Simulation summary

Compound	Symmetry	System	Method	Remark	Result	expt.
NaYIn2Br6	R3	+3.6% shear deformation between [0001] and [11-20]	HISS	-	calculated energy gap 4.5 eV	-
MoAl2Cu	P4/mmm	-	MS-B86bl	doubtful	avg. Fermi velocity vF 5.438 10⁵ m/s	-
Ga3AsSb2	P3m1	-	GGA-PBEsol	-	mean atomic volume 27 Å³ per atom	-
rubidium hydrosulfide (RbHS)	Cmcm	-	r2SCAN meta-GGA	-	softest optical mode frequency at q = 0 (negative if unstable) 48.50 1/cm; relative permittivity εr (electronic contribution, averaged over directions) 2.699; static refractive index n(0) averaged over directions 1.643	-
YO2	Amm2	-	MACE-MPA-0 (machine-learned potential)	-	highest zone-center phonon frequency of the computed cell 758.6 1/cm	-
Au5In	P4/mmm	-	GGA-PBEsol	-	mean atomic volume 18 Å³ per atom	-
CoGaAl2	Cmcm	-	HSE06 hybrid DFT	-	enthalpy of formation -0.2 eV atom⁻¹	-
Cu3AsS4	P-43m	-	HSE06 hybrid DFT	doubtful	calculated minimum direct energy gap 0.867 eV	Cu3AsS4 (Pmn21): smallest direct gap = 1.44 eV (optical and photocurrent spectra)